Simulation summary

tetragonal Si2GeC in P-4m2 | r2SCAN | density ρ: 3.879 g/cc | mean nearest-neighbor separation: 2.075 angstrom | average distance between C and its 4 nearest neighbours: 2.000 angstrom | average distance between Ge and its 4 nearest neighbours: 2.299 angstrom
orthorhombic ZrGaInAl in Pmmm | r2SCAN | density ρ: 6.637 g/cc | mean nearest-neighbor separation: 2.900 angstrom | lattice parameter along the a axis: 4.063 angstrom | cell length b: 4.138 angstrom | unit-cell edge length c: 4.505 angstrom | average nearest-neighbor distance at the 12-coordinate Ga site: 2.997 angstrom
monoclinic AlGaS3 in Cc | r2SCAN | density ρ: 2.922 g/cc | mean nearest-neighbor separation: 2.231 angstrom | lattice parameter along the a axis: 11.26 angstrom | cell length b: 6.453 angstrom | unit-cell edge length c: 7.063 angstrom | lattice angle β of the conventional cell: 121.3 °
MgCdSe2 in I41/amd | HSE06 | density ρ: 5.607 g/cc | mean nearest-neighbor separation: 2.745 angstrom | lattice parameter along the a axis: 5.583 angstrom | unit-cell edge length c: 11.20 angstrom | average distance between Se and its 6 nearest neighbours: 2.795 angstrom
Ti4ZrV3C4 in R3m | r2SCAN | density ρ: 5.208 g/cc | mean nearest-neighbor separation: 2.060 angstrom | lattice parameter along the a axis: 6.036 angstrom | unit-cell edge length c: 14.66 angstrom | average nearest-neighbor distance at the 3-coordinate Zr site: 2.292 angstrom
cubic RuCo2Ga in Fm-3m | r2SCAN | density ρ: 9.640 g/cc | mean nearest-neighbor separation: 2.528 angstrom | lattice parameter along the a axis: 5.837 angstrom | average nearest-neighbor distance at the 8-coordinate Ru site: 2.528 angstrom
Rb4TlBr5 in I4 | PBEsol | density ρ: 4.028 g/cc | mean nearest-neighbor separation: 3.347 angstrom | lattice parameter along the a axis: 10.72 angstrom | unit-cell edge length c: 6.779 angstrom | average distance between Rb and its 6 nearest neighbours: 3.403 angstrom
cubic MnPb4 in Im-3m | PBEsol | density ρ: 10.32 g/cc | mean nearest-neighbor separation: 2.847 angstrom | lattice parameter along the a axis: 6.576 angstrom | average nearest-neighbor distance at the 2-coordinate Pb site: 2.847 angstrom
orthorhombic TaMo3Ru4Au4 in Imm2 | r2SCAN | density ρ: 14.48 g/cc | mean nearest-neighbor separation: 2.637 angstrom | lattice parameter along the a axis: 4.652 angstrom | cell length b: 9.312 angstrom | unit-cell edge length c: 8.793 angstrom | average distance between Ta and its 14 nearest neighbours: 2.930 angstrom
InZrPd2 in P4/mmm | PBEsol | density ρ: 9.683 g/cc | mean nearest-neighbor separation: 2.832 angstrom | lattice parameter along the a axis: 3.386 angstrom | unit-cell edge length c: 6.266 angstrom | average nearest-neighbor distance at the 8-coordinate In site: 2.924 angstrom
Ti3Pt3PbSi2 in Imm2 | r2SCAN | density ρ: 10.12 g/cc | mean nearest-neighbor separation: 2.502 angstrom | lattice parameter along the a axis: 4.233 angstrom | cell length b: 12.74 angstrom | unit-cell edge length c: 6.035 angstrom | average nearest-neighbor distance at the 10-coordinate Pb site: 2.910 angstrom
Ti4Ga3Hg in I4/mmm | r2SCAN | density ρ: 7.711 g/cc | mean nearest-neighbor separation: 2.839 angstrom | lattice parameter along the a axis: 5.679 angstrom | unit-cell edge length c: 8.029 angstrom | average nearest-neighbor distance at the 12-coordinate Ga site: 2.839 angstrom
CaSeS in Cmcm | HSE06+D3 | density ρ: 3.320 g/cc | mean nearest-neighbor separation: 2.489 angstrom | lattice parameter along the a axis: 3.876 angstrom | cell length b: 20.16 angstrom | unit-cell edge length c: 3.869 angstrom | average nearest-neighbor distance at the 9-coordinate Ca site: 3.054 angstrom
monoclinic RbC2O2 in C2/m | PBEsol | density ρ: 2.820 g/cc | mean nearest-neighbor separation: 1.570 angstrom | lattice parameter along the a axis: 11.06 angstrom | cell length b: 6.864 angstrom | unit-cell edge length c: 4.389 angstrom | lattice angle β of the conventional cell: 90.55 ° [observed: a = 10.791, b = 6.849, c = 4.452 Å (295 K, X-ray powder diffraction, on the paper's own axes)]
orthorhombic Rb2MgICl3 in Immm | r2SCAN | density ρ: 2.989 g/cc | mean nearest-neighbor separation: 2.767 angstrom | lattice parameter along the a axis: 5.050 angstrom | cell length b: 5.728 angstrom | unit-cell edge length c: 16.46 angstrom | mean nearest-neighbour distance of I: 2.864 angstrom
fcc silver, +1.5% biaxial strain in the (110) plane | r2SCAN | density ρ: 10.20 g/cc | mean nearest-neighbor separation: 2.863 angstrom | minimum first-shell coordination distance d_min of Ag: 2.863 angstrom | longest Ag bond length in the first coordination shell: 2.946 angstrom | εzz (z normal to the (110) plane): -1.371 % [observed: unstrained Ag (Fm-3m): density = 10470 kg/m³ (298 K)]